Calculated properties

1. mercury zinc gold oxide (Hg3ZnAu8O16) [P-4, #81]: r²SCAN+rVV10 volume per atom 13 Å^3/atom
2. Y2Si2O7 [P4_12_12, #92]: r2SCAN meta-GGA volume per atom 12 Å^3/atom; vs lab value: Y2Si2O7 (C2/m): volume 12.91 Å³/atom (100 K, diffraction)
3. lanthanum iridium silicide (La2IrSi3) [P6/mmm, #191]: r2SCAN meta-GGA volume per atom 22 Å^3/atom
4. Ge2Sb2TeSe2S2 [P-3m1, #164]: HSE06+D3 volume per atom 23 Å^3/atom
5. intermetallic GaAl4 [I4/mmm, #139]: r2SCAN meta-GGA volume per atom 16 Å^3/atom
6. half-Heusler ScNiSb: r2SCAN meta-GGA volume per atom 19 Å^3/atom
7. intermetallic NiCu2Al6 [I4/mmm, #139]: r2SCAN meta-GGA volume per atom 15 Å^3/atom
8. PbLaCuSe3 [Pnma]: HSE06 hybrid DFT volume per atom 25 Å^3/atom
9. lithium indium antimonide (LiInSb4) [F222, #22]: r²SCAN+rVV10 volume per atom 31 Å^3/atom
10. intermetallic Zr2HgZn2 [P4/mbm, #127]: r2SCAN meta-GGA volume per atom 19 Å^3/atom
11. Na3VOS3 [Cmc2_1, #36]: HSE06 hybrid DFT volume per atom 21 Å^3/atom; vs lab value: volume 21.18 Å³/atom (diffraction)
12. Cs2SrSiS4 [I-42m, #121]: r2SCAN meta-GGA volume per atom 31 Å^3/atom